fergusonite LuNbO4, -2% [010] uniaxial strain
functional: PBEsol
hole conductivity effective mass (directional harmonic mean): 1.792 m_e
energy difference ΔE with respect to the unstrained lattice: 3.163 meV per atom
applied uniaxial stress (σ > 0 for tension): -4.388 GPa

2H-WSe2 (P63/mmc)
functional: LDA
hole conductivity effective mass (directional harmonic mean): 0.886 m_e
measured: WSe2 (2H (Bernal-stacked) bilayer, P63/mmc): hole mass 0.38 m_e (few layers, 2 layers, scanning SET compressibility)

C8H6N2O2S4 (P-1), under 6 GPa
functional: r²SCAN+rVV10
hole conductivity effective mass (directional harmonic mean): 0.352 m_e

Na2 Pd1 S2 (Cmc2_1)
functional: PBEsol
hole conductivity effective mass (directional harmonic mean): 1.720 m_e
GH: 16.57 GPa
aggregate Young's modulus Y (VRH): 43.95 GPa
VRH Poisson's ratio: 0.327
polycrystalline longitudinal sound velocity: 4.200 km s⁻¹

Al1 Cd1 N1 O1 (Pmc2_1), using the ZnAlNO cell parameters
functional: PBEsol
remark: doubtful
hole conductivity effective mass (directional harmonic mean): 0.829 m_e

Ca1 H1 Mg1 P1 (R-3m), (0001) biaxial strain, ε = +2%
functional: r2SCAN
hole conductivity effective mass (directional harmonic mean): 0.447 m_e
energy difference ΔE with respect to the unstrained lattice: 5.795 meV per atom
mean in-plane normal stress in the tension-positive convention: 2.519 GPa

Al2 Mg1 Te4 (Ama2)
functional: r2SCAN
hole conductivity effective mass (directional harmonic mean): 0.628 m_e
GH: 16.13 GPa
aggregate Young's modulus Y (VRH): 41.00 GPa
VRH Poisson's ratio: 0.271
polycrystalline longitudinal sound velocity: 3.478 km s⁻¹

S1 Se3 Zn4 (Pmm2)
functional: r2SCAN
hole conductivity effective mass (directional harmonic mean): 0.344 m_e
GH: 31.41 GPa
aggregate Young's modulus Y (VRH): 81.70 GPa
VRH Poisson's ratio: 0.300
polycrystalline longitudinal sound velocity: 4.680 km s⁻¹

C4H10N4O2 (P-1), under 4 GPa
functional: rVV10
remark: doubtful: the cell isn't fully relaxed
hole conductivity effective mass (directional harmonic mean): 5.816 m_e

Al5 As4 Sb1 (I-4)
functional: PBEsol+D3
hole conductivity effective mass (directional harmonic mean): 0.224 m_e

MgCd2HgTe4 (P3m1)
functional: TM
hole conductivity effective mass (directional harmonic mean): 0.193 m_e

Cs2 I5 In1 (P4/mmm)
functional: PBEsol
remark: doubtful
hole conductivity effective mass (directional harmonic mean): 0.774 m_e

C4H3Cl2NS (P2_1/c), under 6 GPa
functional: rVV10
hole conductivity effective mass (directional harmonic mean): 1.626 m_e

Ag2BiSbO4 (C2), on the lattice of K2BiSbO4
functional: HSE06
remark: doubtful
hole conductivity effective mass (directional harmonic mean): 1.598 m_e

C4H5NO3 (P2_12_12_1), under 1 GPa
functional: r²SCAN+rVV10
remark: doubtful
hole conductivity effective mass (directional harmonic mean): 5.394 m_e

Fe1 Nb2 O6 (P4_2/mnm)
functional: r²SCAN+rVV10
remark: doubtful: the gap is so narrow that the bands may be inverted
hole conductivity effective mass (directional harmonic mean): 2.405 m_e